Calculated properties

Task: estimate the r2SCAN result for tetragonal V4AgTe8 (I-4m2).
Answer: a-axis length 7.881 angstrom and c-axis length 11.15 angstrom

When ScOF (P21/c) is measured, a = 5.167, b = 5.147, c = 5.248 Å (experimental cell quoted from Mater. Res. Bull. 14, on the paper's own axes).
Task: estimate the r2SCAN result for monoclinic ScOF (P21/c).
Answer: a-axis length 5.184 angstrom, unit-cell parameter b 5.159 angstrom, c-axis length 5.252 angstrom, density ρ 3.837 g/cm^3, mean nearest-neighbour (NN) spacing 2.094 angstrom and β (conventional cell) 99.81 degrees

Q: What does r2SCAN give for a Co dopant on a Pt site (Co_Pt) in tetragonal TaPt2 (I4/mmm) (1 out of 18)?
A: The a-axis length is 3.372 angstrom, the c-axis length is 8.449 angstrom, the ⟨dNN⟩ (dopant site, 10-fold coordination) is 2.689 angstrom and the volume change per atom is -0.852 %.

Q: What does r2SCAN+D3(BJ) give for an Au dopant on a Se site (Au_Se) in β-indium monoselenide (P6_3/mmc) (1 out of 16)?
A: The a-axis length is 4.025 angstrom, the c-axis length is 16.73 angstrom, the ⟨dNN⟩ (dopant site, 3-fold coordination) is 2.708 angstrom and the volume change per atom is -1.585 %.